A slab cut parallel to the (110) plane of rhodium aluminide (approximately 8 Å thick, with Zr on the outermost Al sites) was studied in DFT-r2SCAN, where its work function equals 4.1 eV.
Within DFT-PBE, the (110) face of IrPt3 intermetallic (P4/mmm, #123) (5.9 Å thick) is found to have a work function of 5.6 eV.
Within DFT-r2SCAN, CNTi2 (010) (C2/m, #12) (4.5 Å thick) is found to have a work function of 3.7 eV.
Within DFT-PBE, a two-dimensional crystal of SSeTa (remark: doubtful) is found to have a work function of 5.6 eV.
The (100) face of LaCuAl3 intermetallic (I4mm, #107) (8.6 Å thick) was studied in DFT-PBE, where its work function equals 3.9 eV.
ordered Mg0.5Zn0.5O (010) (Cmmm, #65) (3.9 Å thick) was studied in DFT-PBEsol, where its work function equals 4.8 eV.
The (001) surface of Co2AlBi (P21) (10.0 Å film) was studied in DFT-PBEsol, where its work function equals 4.0 eV.
Within AM05, a slab cut parallel to the (110) plane of calcium metal (approximately 14 Å thick, with Mg on the outermost Ca sites) is found to have a work function of 3.3 eV.
Within PW91, the (010) face of AuCuSn2 intermetallic (Imm2, #44) (10.7 Å thick) is found to have a work function of 4.3 eV.
wolfram (110) (Im-3m, #229) (11.2 Å thick) was studied in rev-vdW-DF2, where its work function equals 5.0 eV. Measurements on the (110) surface of W (Im-3m) find a work function of 5.1 eV ((110) face, clean metal, UV photoelectron spectroscopy).
A two-dimensional crystal of 3R-niobium disulphide (number of layers: 1) was studied in r2SCAN+D3(BJ), where its work function equals 6.2 eV.
Within DFT-PBE, the (001) surface of Ta2TiGe2Si4 (C222) (20.1 Å film) is found to have a work function of 4.2 eV.
The (110) face of MnCuCdAl intermetallic (P4mm, #99) (6.0 Å thick) was studied in DFT-PBEsol, where its work function equals 4.4 eV.
Within DFT (LDA), tetragonal zirconium trialuminide (100) (4.0 Å thick) is found to have a work function of 4.1 eV. In the lab, ZrAl3 (phase not stated) shows a work function of 3.31 eV (1400 K, approximate).
CHfMoN (11-20) (P3m1, #156) (6.0 Å thick) was studied in DFT-r2SCAN, where its work function equals 4.0 eV.
A (001) film of HfZrSi2 (about 12 Å thick (on the ordered crystal's own axes), with Nb for the outermost Zr) was studied in DFT-r2SCAN, where its work function equals 3.5 eV.
The (101) face of IrCoSi4 (iridium cobalt silicide) (P4/mmm, #123) (12.8 Å thick) was studied in DFT-PBEsol, where its work function equals 5.1 eV.
The (100) surface of TaMo2 (Fmmm) (9.5 Å film) was studied in r2SCAN+SOC, where its work function equals 3.9 eV.
Within DFT-r2SCAN, AsNbP (100) (C2/m, #12) (15.8 Å thick) is found to have a work function of 3.7 eV.
The (10-10) face of Sc2YN3 (scandium yttrium nitride) (P-3m1, #164) (8.5 Å thick) was studied in DFT-PBEsol, where its work function equals 3.7 eV.
A (10-10) film of BP (about 8 Å thick, with Al for the outermost B) was studied in RPBE, where its work function equals 4.1 eV.
CrB-type calcium monosilicide (001) (9.7 Å thick) was studied in DFT (LDA), where its work function equals 3.6 eV.
Within DFT-r2SCAN, the (10-10) face of TiNb3Ru6Al2 intermetallic (P-3m1, #164) (3.8 Å thick) is found to have a work function of 4.2 eV.
Within PBE+D3(BJ), a two-dimensional crystal of TaSnTe4 (tantalum tin telluride) (P2/m, #10) (number of layers: 1) is found to have a work function of 5.0 eV.
The (010) surface of MnNiP (Pnma) (5.2 Å film) was studied in DFT-PBE, where its work function equals 4.6 eV.
BGaSb2 (11-20) (R3m, #160) (6.0 Å thick) was studied in DFT-PBEsol, where its work function equals 4.1 eV.
ordered W0.5Mo0.5 (100) (Cmmm, #65) (7.9 Å thick) was studied in DFT-PBE, where its work function equals 3.4 eV.
The (100) face of PtNiSi2 (platinum nickel silicide) (Pmn21, #31) (3.5 Å thick) was studied in DFT-PBE, where its work function equals 4.5 eV.
face-centered cubic lanthanum metal (001) (15.4 Å thick) was studied in DFT (LDA), where its work function equals 3.0 eV. When La (P63/mmc) is measured, the work function is 3.5 eV (photoelectric measurement).
The (11-20) face of ZrWC2 (zirconium tungsten carbide) (P-6m2, #187) (9.1 Å thick) was studied in DFT-PBEsol, where its work function equals 3.4 eV.
A slab cut parallel to the (10-10) plane of PtCuSn2 intermetallic (approximately 11 Å thick, with Ge on the outermost Sn sites) was studied in DFT (LDA), where its work function equals 4.8 eV.
The (001) face of Nb4N5 (niobium nitride) (I4/m, #87) (6.4 Å thick) was studied in rev-vdW-DF2, where its work function equals 3.4 eV.